With rev-vdW-DF2, we obtain for CaGa₂Se₄ (calcium gallium selenide) (No. 82) an energy above competing phases of 53 meV/atom.
Calculations on SrFe2O4 (Cm) with DFT (r2SCAN) yield a volume of 14.5 Å³/atom. Experiment gives SrFe2O4 (P21/c) a volume of 14.32 Å³/atom (diffraction).
With vdW-DF3-opt2, we obtain for Y3ScO4Br4 (Amm2) a theoretical band gap of 3.67 eV.
With DFT (r2SCAN), we obtain for Li₂NdTl intermetallic (No. 225) a formation energy of -0.34 eV/atom.
Calculations on HgPtS₂ (mercury platinum sulfide) (No. 12) with r2SCAN+rVV10 yield a volume of 21.4 Å³/atom.
With DFT (r2SCAN), we obtain for SmTlPb2 (I4/mmm) (remark: 4f levels left out) a theoretical band gap of 0.00 eV.
Calculations on cubic perovskite HgCsF₃ (No. 221) with r2SCAN+rVV10 yield a density of 6.84 g/cm³, an energy above competing phases of -16 meV/atom and a cohesive energy of 3.06 eV/atom.
Calculations on Fe4F13 (Cm) with PBE+U yield a theoretical least direct gap of 0.97 eV.
With DFT (r2SCAN), we obtain for BeB₂ON₂ (No. 36) a magnetic moment of 0.00 μB/atom.
With r2SCAN+rVV10, we obtain for TlGdAgTe₄ (thallium gadolinium silver telluride) (No. 129) a density of 7.89 g/cm³, an energy above competing phases of -9 meV/atom, a cohesive energy of 3.57 eV/atom and a states at Fermi level of 0.23 per eV per atom.
With DFT (r2SCAN), we obtain for Be3P2 (P42/nmc) a volume of 13.2 Å³/atom.
With r2SCAN+U, we obtain for Sr₄Fe₄O₁₁ (strontium iron oxide) (No. 12) a formation energy of -2.31 eV/atom.
With r2SCAN+rVV10, we obtain for simmonsite (AlLiNa₂F₆) a magnetic moment of 0.00 μB/atom.
Calculations on FeICl (No. 24) with r2SCAN+U yield a volume of 35.6 Å³/atom.
Calculations on ZnSeS (No. 198) with HSEsol yield a theoretical band gap of 1.97 eV.
Calculations on CoO₂H₂ (No. 19) with DFT (r2SCAN) yield a theoretical band gap of 1.91 eV.
With DFT (r2SCAN), we obtain for Li₂ThO₃ (lithium thorium oxide) (No. 65) a volume of 13.6 Å³/atom.
With r2SCAN+rVV10, we obtain for K2Cu2ClF5 (P4/mbm) a magnetic moment of 0.00 μB/atom.
With r2SCAN+U, we obtain for olivine-type CoPO₄ a density of 3.82 g/cm³ and an energy above competing phases of 53 meV/atom.
With r2SCAN+rVV10, we obtain for Sb₂S₃ (No. 11) a volume of 25.9 Å³/atom. As measured, Sb2S3 (Pnma) has a volume of 24.38 Å³/atom (293 K, diffraction).
With r2SCAN+U, we obtain for NbVO₄ (niobium vanadium oxide) (No. 109) a density of 5.19 g/cm³ and an energy above competing phases of -37 meV/atom.
With DFT (r2SCAN), we obtain for α-NbO₅P a formation energy of -2.69 eV/atom.
With PBE against the same structure, we obtain for CaBe2Ge2-type Ir₂YSi₂ (compare: structure) an energy in PBE above the lower structure in its try's report of 23 meV per atom.
With r2SCAN+U, we obtain for MnPO4 (I-4) a largest atomic moment of 3.27 μB, a magnetisation of 0.00 T and a lead of parallel spins over the best other order of -1.3 meV per magnetic atom.
With r2SCAN+rVV10, we obtain for MgC₂O₄ (No. 14) a formation energy of -1.81 eV/atom. In experiments on MgC2O4 (phase not stated), the formation enthalpy is -1269 kJ/mol (298 K).
Calculations on LuCuTe2 (P3m1) with r2SCAN+D4 yield a volume of 27.0 Å³/atom.
With DFT (r2SCAN), we obtain for Mg3Au (Pm-3n) a magnetic moment of 0.00 μB/atom.
With PBE+D3, we obtain for HgGaCl₄ (mercury gallium chloride) (No. 2) a volume of 27.2 Å³/atom.
With r2SCAN+rVV10, we obtain for CsAg3Tl2P2 (R-3m) a density of 7.49 g/cm³, an energy above competing phases of 117 meV/atom and a cohesive energy of 2.86 eV/atom.
Calculations on MnRhAs (manganese rhodium arsenide) (No. 189) with r2SCAN+rVV10 yield a bulk modulus of 153 GPa. Experiment gives MnRhAs (P-62m) a bulk modulus of 117.2 GPa (high-pressure X-ray diffraction).
Calculations on Fe2NBr (Pna21) with r2SCAN+rVV10 yield a density of 5.16 g/cm³, an energy above competing phases of 184 meV/atom and a cohesive energy of 4.20 eV/atom.
Calculations on In₅NaSe₄S₄ (No. 216) with r2SCAN+rVV10 yield a formation energy of -0.82 eV/atom.